DFT results

r2SCAN+U gives Rb₃Co₂O₅ (space group Pm) a V/N of 19 Å³/atom.
r²SCAN gives chalcopyrite ZnSnAs₂ a V/N of 25 Å³/atom. Experimentally, it has a volume of 25.04 Å³/atom (diffraction).
r2SCAN+rVV10 predicts that Ru2MnSb (space group Fm-3m) has a V/N of 15 Å³/atom.
r²SCAN gives GdCu₄Ag (space group F4̄3m) a V/N of 15 Å³/atom.
r2SCAN+rVV10 gives Fe2(OH)3Br (space group Pm) a V/N of 12 Å³/atom.
r2SCAN+rVV10 gives BaSi₂S₅ (space group C2) a V/N of 24 Å³/atom.
r²SCAN gives Tl2Ra2O5 (space group Pbam) a V/N of 18 Å³/atom.
r²SCAN predicts that Li2PbO3 (space group Immm) has a V/N of 11 Å³/atom.
r²SCAN gives ordered Cs₀.₆Rb₀.₄SCN (space group Cm) a V/N of 27 Å³/atom.
r2SCAN+D4 predicts that Li₄SbS₂I₃ (space group P2₁) has a V/N of 25 Å³/atom.
PBEsol predicts that LuAlO₃ (space group R3̄) has a V/N of 11 Å³/atom.
r²SCAN predicts that SrV₂H₆ (space group Fd3̄m) has a V/N of 10 Å³/atom.
r²SCAN gives Eu₂IrPt (space group Amm2) a V/N of 24 Å³/atom.
r²SCAN gives ZnVS₂ (space group R3̄m) a V/N of 16 Å³/atom.
r²SCAN gives RbAuTe₂ (space group P4/mbm) a V/N of 36 Å³/atom.
r²SCAN gives beta-IrSn₄ a V/N of 23 Å³/atom. Measurements on it find a volume of 22.66 Å³/atom (diffraction).